Computed values

With HSE, we obtain for ThO2 (Fm-3m) an E<sub>f</sub> of -4.0 eV/atom. Experimentally, it has a formation enthalpy of -1230.5 kJ/mol, or -4.2511 eV/atom (single crystal, 298 K).
With r²SCAN+D4, we obtain for Hf<sub>3</sub>Ge<sub>2</sub> (P4/mbm) an E<sub>f</sub> of -0.8 eV/atom.
With r²SCANh, we obtain for BiMnO<sub>3</sub> (C2/c) a μ<sub>spin</sub>(Mn) of 3.36 Bohr magnetons. Measurements on BiMnO3 (monoclinic perovskite, C2) find an ordered moment of 3.2 μB (for Mn, 20 K, neutron powder diffraction).
Calculations on pyrite-type OsTe<sub>2</sub> with HSE yield a cell volume per atom of 22 Å3/atom. In experiments on it, the volume is 21.81 Å³/atom (diffraction).
Calculations on TaCl<sub>3</sub> (C2/m) with r²SCAN-L yield an E<sub>f</sub> of -1.4 eV/atom. Experiment gives TaCl3 (phase not stated) a formation enthalpy of -130.5 kcal/mol (298 K).
Calculations on La<sub>3</sub>CuGeSe<sub>7</sub> (P6<sub>3</sub>) with r²SCAN+rVV10 yield a cell volume per atom of 26 Å3/atom. Measurements on it find a volume of 25.46 Å³/atom (diffraction).
With vdW-DF2, we obtain for K2PdSe10 (Pbam) an a-axis length of 8.662 Å, a b-axis lattice constant of 17.099 Å and a c lattice constant of 11.542 Å.
Calculations on ilmenite NaBiO<sub>3</sub> (R-3) with r²SCANh yield an a-axis length of 5.558 Å and a c lattice constant of 15.872 Å. As measured, it has a = 5.567, c = 15.989 Å (ilmenite, powder neutron diffraction).
With r²SCAN, we obtain for gamma-CsPbI<sub>3</sub> an E<sub>f</sub> of -1.2 eV/atom. Experimentally, it has a formation enthalpy of -538.9 kJ/mol (solution calorimetry in DMSO).
With revPBE+D3, we obtain for HgF<sub>2</sub> (Fm-3m) an a-axis length of 5.641 Å. As measured, it has a = 5.55 Å (fluorite type (C1)).
Calculations on marcasite-type OsP<sub>2</sub> with HSE yield a calculated direct gap E<sub>g</sub>^dir of 1.84 eV.
With vdW-DF2, we obtain for akimotoite (MgSiO<sub>3</sub>) (R-3) an elastic stiffness coefficient c<sub>33</sub> of 328 GPa, an elastic stiffness coefficient c<sub>44</sub> of 84.7 GPa and an elastic stiffness coefficient c<sub>66</sub> of 133 GPa. Experimentally, MgSiO3 (R-3) has a C33 of 382 GPa (ilmenite, single crystal), a C44 of 106 GPa (ilmenite structure, 298 K) and a C66 of 152 GPa (ilmenite, single crystal).
Calculations on CeIn<sub>3</sub> (Pm-3m) with revPBE+D3 yield an a-axis length of 4.628 Å. Experiment gives it a = 4.691 Å (diffraction).
Calculations on SrSn2Se4 (Fdd2) (on the r2SCAN+rVV10 structure) with r²SCANh (remark: it relaxed far from the starting structure) yield a calculated E<sub>g</sub> of 2.0 eV.
With HSEsol, we obtain for BaCuTeF (P4/nmm) a cell volume per atom of 22 Å3/atom.
With HSEsol, we obtain for beta-NaFeO<sub>2</sub> a calculated E<sub>g</sub> of 4.6 eV.